compound	space group	functional	remark	highest Γ-point phonon frequency [cm^-1]	measured
rock-salt ScN	Fm-3m	DFT (PBEsol)	without LO-TO splitting	304	ScN (Fm-3m): highest zone-centre phonon 340.7 cm⁻¹ (film, spectroscopic ellipsometry)